DFT results

LAK predicts that ZnPb [Pm-3m] (remark: doubtful) has a N(E) within ~0.4 eV of EF of 0.430 states/eV per atom.
DFT (PBEsol) predicts that InGaPAs [P3m1] has a unit cell dimension a of 4.055 Å, a lattice constant c of 6.741 Å, a density ρ of 5.025 g/cm3, a mean distance to the closest neighbouring atom of 2.471 Å and a minimum nearest-neighbour distance of 2.444 Å.
DFT (LDA) predicts that PdTa2S3Se3 [Cm] (remark: doubtful: it includes the strain energy of another functional's geometry) has an E_form of -0.88 eV/atom.
DFT (r2SCAN) predicts that a (0001)-oriented surface of α-quartz SiO2 (9.1 Å thick) has a mean distance to the closest neighbouring atom of 1.584 Å, a distance between the top and bottom atomic planes of the slab of 8.208 Å and a minimum nearest-neighbour distance of 1.513 Å.
r²SCAN+D3(BJ) predicts that a (010)-oriented surface of RbTlTe [Pnma] (5.1 Å thick) (remark: doubtful: it includes the strain energy of another functional's geometry) has a surface energy of 0.25 J/m2.
DFT (r2SCAN) gives the neutral Ta vacancy (V_{Ta}) in NaTaN2 [R-3m] (calculated in a cell of 28 atoms) (remark: doubtful: the moment doesn't fit the electron count, so bands are partly filled on this k-mesh) a net spin magnetisation per cell of 4.569 Bohr magnetons and a largest atomic spin magnetic moment of 0.395 Bohr magnetons.
DFT (PBEsol) gives a (110)-oriented surface of zinc-blende CdS (6.2 Å thick) a VBM depth below vacuum of 5.86 eV. As measured, CdS (phase not stated) has an ionisation energy of 6.7 eV (single crystal, (110) face, 1x1 surface).
PET-OMat-S (machine-learned potential) predicts that a (001)-oriented surface of monoclinic CoAs2 (8.0 Å thick) has a surface energy of 0.80 J/m2.
SevenNet-0 (machine-learned potential) predicts that MnP-type PdSi [Pnma] (remark: doubtful: it relaxed to a cell whose proportions differ from the given one's by over 8%) has an atomic volume of 14.8 Å³ per atom. Experiment gives it a volume of 14.65 Å³/atom (diffraction).
WC predicts that the (100) surface of RuCuAl4 [P4/nmm] (6.2 Å film) (remark: doubtful: it includes the strain energy of another functional's geometry) has a surface energy of 1.58 J/m2.
RPBE gives In2GaAs2Sb [P3m1] a N(E) within ~0.4 eV of EF of 0.078 states/eV per atom.
WC gives InGa2Al2As4P [Cm] an electron effective mass of 0.06 m_0.
DFT (PBEsol) gives a (001)-oriented surface of Hf2ZrC3 [Immm] (14.7 Å thick) a mean distance to the closest neighbouring atom of 2.263 Å, a distance between the top and bottom atomic planes of the slab of 13.02 Å and a minimum nearest-neighbour distance of 2.171 Å.
DFT (r2SCAN) predicts that Sr3CrN3 [P63/m] has a N(E) within ~0.4 eV of EF of 0.213 states/eV per atom.
hybrid DFT (HSE06) gives Sb2SeSTe [P2/m] (remark: doubtful: it includes the strain energy of another functional's geometry) an alloy formation enthalpy from the R-3m parent compounds Sb2Se2Te and Sb2S2Te of 0.392 meV per atom.
DFT (PBEsol) gives Ti2NbAl8 [Cm] a calculated band gap of 0.00 eV.
DFT (PBEsol) gives HfZr3N4 [Cmmm] (remark: doubtful: it includes the strain energy of another functional's geometry) an E_form of -1.97 eV/atom.
PBE+D3(BJ) predicts that an atomically thin sheet of BiSbTe3 [Cm] (N = 2 layers) has an E_vac − E_CBM of 4.34 eV.
vdW-DF-cx predicts that an atomically thin sheet of ZrNCl [R-3m] (N = 2 layers) has a calculated band gap of 1.83 eV. In the lab, bulk ZrNCl (R-3m) shows a band gap of 2.5 eV.
hybrid DFT (HSE06) gives an atomically thin sheet of 2H-WTe2 (N = 3 layers) an E_vac − E_CBM of 3.60 eV.
DFT (PBEsol) predicts that the (0001) surface of Au2InGa2 [P63/mmc] (19.3 Å film) has a surface energy of 0.84 J/m2.
DFT (r2SCAN) predicts that CsK3IBr3 [Pm-3m] has a unit cell dimension a of 6.964 Å.
DFT (PBEsol) predicts that PdNiSi2 [Pmn21] has a unit cell dimension a of 3.391 Å, a b-axis length of 5.363 Å and a lattice constant c of 5.825 Å.
DFT (PBE) predicts that Sc incorporated on the Zr sublattice (Sc_{Zr}) in cubic ZrN (1 out of 16) has an energy of substitution of -0.61 eV.